DFT results

1. PbCaTi2O6 (No. 123), P = 8 GPa: DFT-PBEsol unit-cell edge length a 3.835 angstrom, c-axis lattice parameter 7.677 angstrom, density 6.457 g cm⁻³, avg. NN distance rNN 2.064 angstrom, mean distance between the lead site and the 12 closest atoms 2.753 angstrom
2. SmPtGa3 (No. 119): DFT-PBE cell volume per atom 20 Å^3/atom
3. mitrofanovite Pt3Te4: PBE+D3(BJ) cell volume per atom 23 Å^3/atom [lab value: volume = 23.21 Å³/atom (diffraction)]
4. SnGe2Te2Se (No. 1): r2SCAN+rVV10 (remark: doubtful: it includes the strain energy of another functional's geometry) formation energy -0.1 eV per atom
5. Au2ClI (No. 38): PBEsol+D3(BJ) (remark: doubtful: it includes the strain energy of another functional's geometry) formation energy -0.1 eV per atom
6. BaSb2 (No. 11), uniaxially strained by -1.5% along [010]: DFT-PBEsol calculated band-gap energy 0.0 eV
7. Ca2PbF6 (P-3m1), +1% biaxial strain in the (11-20) plane: RPBE calculated band-gap energy 5.0 eV
8. GaAl4As5 (No. 8): DFT-PBEsol formation energy -0.4 eV per atom